Computed values

| formula | system | experiment | method | remark | top zone-centre optical mode [cm⁻¹] |
|---|---|---|---|---|---|
| 2H-tungsten diselenide | -2.25% biaxial strain in the (0001) plane | unstrained WSe2 (P63/mmc): highest zone-centre phonon = 310 cm⁻¹ (resonant Raman scattering) | GFN1-xTB (tight binding) | without LO-TO splitting | 318 |